Computed values

When Na6VF8 (space group Fm-3m) is calculated with r²SCAN+U, the nearest neighbours (V–F) is 2.08 Å and the nearest neighbours (Na–F) is 2.30 Å.
When RbCd(SO₄)₂ (space group #147) is calculated with r2SCAN meta-GGA, the volume is 15.3 Å³/atom.
When UIrSn (space group #189) is calculated with r2SCAN meta-GGA, the electrons per atom (filled shells, U 6d) is 2.7, the band centre from the Fermi level (filled shells, U 6d) is -3.13 eV, the electrons per atom (filled shells, U 5f) is 2.9, the band centre from the Fermi level (filled shells, U 5f) is -0.78 eV, the electrons per atom (filled shells, Ir 5d) is 7.9 and the band centre from the Fermi level (filled shells, Ir 5d) is -3.09 eV.
We ran r²SCAN+U on Ba₂MnPuO₆ (space group #225) and found that its energy above hull is 22 meV/atom, its density is 7.58 g/cm³ and its formation energy with spin-orbit coupling is -3.020 eV/atom.
We ran r2SCAN meta-GGA on TlPd₂F₈ (space group #15) and found that its mean Bader charge (Tl) is 1.94 e, its mean Bader charge (Pd) is 1.40 e and its mean Bader charge (F) is -0.59 e.
We ran r2SCAN meta-GGA on stumpflite (PtSb) (remark: metallic, and in good metals electrons carry most of the heat) and found that its electronic thermal conductivity by Wiedemann Franz at 300 K is 40 W/(m K), its bulk over shear modulus is 4.16, its longitudinal sound speed is 3.80 km/s, its transverse sound speed is 1.62 km/s, its mean sound speed is 1.83 km/s, its Debye temperature is 198 K and its minimum lattice thermal conductivity is 0.52 W/(m K).
We ran r²SCAN+rVV10 on C₁₀H₁₁N₃OS (space group #2) and found that its mean Bader charge (C) is 0.32 e, its mean Bader charge (H) is 0.05 e, its mean Bader charge (O) is -0.77 e, its mean Bader charge (N) is -1.05 e and its mean Bader charge (S) is 0.12 e.
When Ba₅Hg₂Sb₄O₂ (space group #12) is calculated with r²SCAN+rVV10, the field gradient Vzz (O) is 1.70 ×10²¹ V/m², the field gradient's asymmetry (O) is 0.08, the quadrupole coupling size (O) is 1.05 MHz and the highest NQR line (O) is 0.315 MHz.
We ran r²SCAN+U on TlNiTcF₆ (space group #74) and found that its electron mass (along a) is 3.5 m_e, its electron mass (along b) is 10 m_e and its electron mass (along c) is 25 m_e.
When V2RuPt2 (space group C2/m) is calculated with r2SCAN meta-GGA, the states at the Fermi level per eV per atom of its element (V 3d) is 1.00, the states at the Fermi level per eV per atom of its element (Ru 4d) is 0.66 and the states at the Fermi level per eV per atom of its element (Pt 5d) is 0.27.
We ran r²SCAN+rVV10 on C2H4Ba2F2O6S2 (space group P21/c) and found that its field gradient Vzz (S) is -2.33 ×10²¹ V/m², its field gradient's asymmetry (S) is 0.42, its quadrupole coupling size (S) is 3.90 MHz, its highest NQR line (S) is 2.01 MHz, its field gradient Vzz (F) is -1.26 ×10²¹ V/m² and its field gradient's asymmetry (F) is 0.95.
We ran r2SCAN meta-GGA on τ-boride Hf₂Co₂₁B₆ and found that its states at the Fermi level is 0.95 per eV per atom.
We ran r2SCAN meta-GGA on CsGd(SO4)2 (space group P-3) and found that its theoretical band gap is 4.75 eV.
When Ba₇Al₄Ge₉ (space group #42) is calculated with r2SCAN meta-GGA, the elastic constant (C44) is 31.1 GPa, the elastic constant (C55) is 27.1 GPa and the elastic constant (C66) is 30.9 GPa.
We ran r2SCAN meta-GGA on Tb₃ReO₇ (space group #38) and found that its formation energy is -3.22 eV/atom.
We ran r2SCAN meta-GGA on the 99Ru Mössbauer resonance in Nb₆NiRu (space group #139) and found that its isomer shift against Ru metal (Ru) is 0.19 mm/s, its quadrupole coupling (Ru) is -0.94 mm/s, its field gradient Vzz (Ru) is -12.2 ×10²¹ V/m² and its field gradient's asymmetry (Ru) is 0.00.
When Sr₁₂Ti₈O₂₇ (space group #2) is calculated with r²SCAN+U, the shear modulus is 78.6 GPa, the Young's modulus is 198 GPa, the Poisson ratio is 0.26, the density is 4.94 g/cm³, the hydrostatic bulk modulus is 136 GPa and the universal anisotropy index is 0.06.
When Ba₈Rh₃Se (space group #166) is calculated with r²SCAN+rVV10, the mean Bader basin volume (Ba) is 43.1 Å³, the mean Bader basin volume (Rh) is 42.1 Å³ and the mean Bader basin volume (Se) is 41.5 Å³.
When Au₃Zn₄Ga (space group #123) is calculated with r2SCAN meta-GGA, the resistivity times mean free path along worst axis is 15.6 ×10⁻¹⁶ Ω m².
We ran r2SCAN meta-GGA on La₃IrGa₃Sn₂ (space group #189) and found that its mean Bader charge (La) is 1.39 e, its mean Bader charge (Ir) is -1.49 e, its mean Bader charge (Ga) is -0.08 e and its mean Bader charge (Sn) is -1.22 e.
When zeolite SSZ-24 (SiO2) (space group P6/mcc) is calculated with r2SCAN meta-GGA, the mean Bader charge (Si) is 3.37 e and the mean Bader charge (O) is -1.69 e.
We ran r2SCAN meta-GGA on Zr2IrZn (space group Amm2) and found that its wavelength (dip in reflectance) is 400 nm and its reflectance (dip in reflectance) is 47 %.
When CaYAgTe3 (space group C2/m) is calculated with r²SCAN+rVV10, the electrons per atom (filled shells, Ag 4d) is 9.9, the band centre from the valence band top (filled shells, Ag 4d) is -4.34 eV, the electrons per atom (filled shells, Y 4d) is 1.9, the electrons per atom (filled shells, Te 5s) is 1.8, the band centre from the valence band top (filled shells, Te 5s) is -11.03 eV and the electrons per atom (filled shells, Te 5p) is 4.9.
We ran r2SCAN meta-GGA on Zr8FeGa2 (space group C2/m) and found that its nearest neighbours (Zr–Fe) is 2.42 Å and its nearest neighbours (Zr–Ga) is 2.80 Å.
We ran r²SCAN+rVV10 shifted to the HSE06 gap on C₁₀H₁₀N₂O₇S₂Zn₂ (space group #15) and found that its onset of direct absorption at 1 per μm is 3.58 eV, its theoretical onset above band gap is 0.25 eV, its onset of direct absorption at 10 per μm is 4.59 eV, its direct absorption at 589 nm is 0.00 per μm and its efficiency of an ideal solar cell 0.5 μm thick by direct absorption is 0.8 %.
We ran r²SCAN shifted to the HSE06 gap on ScNbO₄ (scandium niobate) (space group #30) and found that its refractive index at 589 nm (along a) is 2.28, its refractive index at 589 nm (along b) is 2.26 and its refractive index at 589 nm (along c) is 2.13.
When U3Rh3Sb4 (space group I-43d) is calculated with r2SCAN meta-GGA, the mean Bader charge (U) is 1.55 e, the mean Bader charge (Rh) is -1.05 e and the mean Bader charge (Sb) is -0.38 e.
We ran r²SCAN+rVV10 shifted to the HSE06 gap on C₆H₁₄Cl₄N₂Pd (space group #2) and found that its refractive index at long wavelengths is 1.77, its electronic permittivity is 3.12, its refractive index at 589 nm is 1.80, its birefringence at long wavelengths is 0.074, its birefringence at 589 nm is 0.088 and its Abbe number is 27.
When Hf4Co7Si6 (space group Im-3m) is calculated with r2SCAN meta-GGA, the absorption of a small sphere in water (400 to 700 nm) is 12 μm²/μm³ and the absorption of a small sphere in water (700 to 1350 nm) is 2.1 μm²/μm³.
We ran r²SCAN+rVV10 on Sn2PO4 (space group C2) and found that its plasma frequency is 3.91 eV, its rms Fermi velocity is 12.5 ×10⁵ m/s, its resistivity times mean free path is 40.2 ×10⁻¹⁶ Ω m², its lowest plasma frequency is 0.35 eV, its highest plasma frequency is 6.75 eV and its resistivity times mean free path along best axis is 13.5 ×10⁻¹⁶ Ω m².
We ran r2SCAN meta-GGA on Ta₃W₄Mo₂ (space group #164) and found that its unscreened plasma energy of free electrons is 6.81 eV, its least unscreened plasma energy over polarisations is 6.45 eV, its lowest plasmon is 15.26 eV, its plasmonic quality −ε1/ε2 at 633 nm is 0.15, its sunlight absorbed by an opaque piece is 35 % and its daylight through a 10 nm film is 18 %.
We ran r²SCAN+U on Na₂Ni(PO₄)F (space group #14) and found that its volume is 11.4 Å³/atom. As measured, it has a volume of 11.46 Å³/atom (293 K, diffraction).